Calculated properties

Formula, Space group, Theory, Remark, Result, measured
Cs5AtBr4, Immm, HSE06, -, calculated direct band gap 4.56 eV; calculated SOC-corrected band gap 3.78 eV; calculated minimum vertical band gap in the presence of SOC 3.78 eV, -
YbYV₂O₈, No. 119, r²SCAN, -, calculated direct band gap 1.02 eV; calculated SOC-corrected band gap 0.74 eV, -
BaCuF₄, No. 140, HSE06, -, calculated direct band gap 5.53 eV, -
BaCrUO₆, No. 5, r²SCAN+U, -, calculated direct band gap 1.01 eV; calculated SOC-corrected band gap 0.78 eV, -
MnRh2Te4, Fd-3m, HSE06, -, calculated direct band gap 1.18 eV, -
Zr(AsO4)F, C2/m, GW (G₀W₀@r²SCAN), -, calculated direct band gap 7.56 eV; quasiparticle residue at the top of the valence band 0.77; renormalisation factor Z at the conduction-band minimum 0.81; calculated SOC-corrected band gap 7.56 eV; calculated minimum vertical band gap in the presence of SOC 7.56 eV, -
Mg₃Ni₃MnO₈, No. 166, HSE06, -, calculated direct band gap 4.00 eV, -
TlAtBr₂, No. 166, HSE06, -, calculated direct band gap 2.54 eV; calculated SOC-corrected band gap 1.65 eV; calculated minimum vertical band gap in the presence of SOC 2.49 eV, -
ZnS2O6Cl2, P-3, HSE06, -, calculated direct band gap 6.29 eV; calculated SOC-corrected band gap 6.14 eV, -
Tl₃Pm₂TmSe₆, No. 12, r²SCAN+rVV10, 4f levels left out, calculated direct band gap 1.90 eV; calculated SOC-corrected band gap 1.30 eV; calculated minimum vertical band gap in the presence of SOC 1.73 eV, -
C₁₁H₂₄BrNO₂, No. 2, HSE06, -, calculated direct band gap 5.82 eV; calculated SOC-corrected band gap 5.71 eV, -
TbErSe₂Br₂, No. 25, HSE06, 4f levels left out, calculated direct band gap 3.15 eV, -
NaMgAl(SO₄)₃, No. 161, HSE06, -, calculated direct band gap 7.47 eV; calculated SOC-corrected band gap 7.47 eV, -
KDyO₂, No. 166, HSE06, 4f levels left out, calculated direct band gap 5.66 eV, -
Cs₂Cu₃CoF₁₂, No. 12, HSE06, -, calculated direct band gap 0.14 eV, -
Ba₃Al₂ZrO₈, No. 164, HSE06, -, calculated direct band gap 5.27 eV; calculated SOC-corrected band gap 5.18 eV, -
Rb₄CdF₆, No. 167, HSE06, -, calculated direct band gap 6.75 eV; calculated SOC-corrected band gap 6.69 eV, -
KCeMnTe₃, No. 63, HSE06, -, calculated direct band gap 2.45 eV, -
Cs₃Sb₂Br₃Cl₆, No. 164, HSE06, -, calculated direct band gap 2.82 eV; calculated SOC-corrected band gap 2.39 eV; calculated minimum vertical band gap in the presence of SOC 2.59 eV, -
HgS, No. 59, HSE06, -, calculated direct band gap 0.90 eV; calculated SOC-corrected band gap 0.90 eV; calculated minimum vertical band gap in the presence of SOC 0.90 eV, "HgS (P3221): band gap = 2.0 eV; HgS (cinnabar (alpha), P3121): band gap = 2.1 eV (direct)"
Cu₂O(SO₄), No. 58, r²SCAN+U, -, calculated direct band gap 1.42 eV, -
ScInO₃, No. 62, HSE06, -, calculated direct band gap 4.45 eV; calculated SOC-corrected band gap 4.44 eV, -
Na₂Zn₃SnAs₄, No. 8, HSE06, -, calculated direct band gap 0.27 eV; calculated SOC-corrected band gap 0.21 eV; calculated minimum vertical band gap in the presence of SOC 0.21 eV, -
H₄N₂SO₂, No. 43, HSE06, -, calculated direct band gap 7.28 eV; calculated SOC-corrected band gap 7.28 eV, -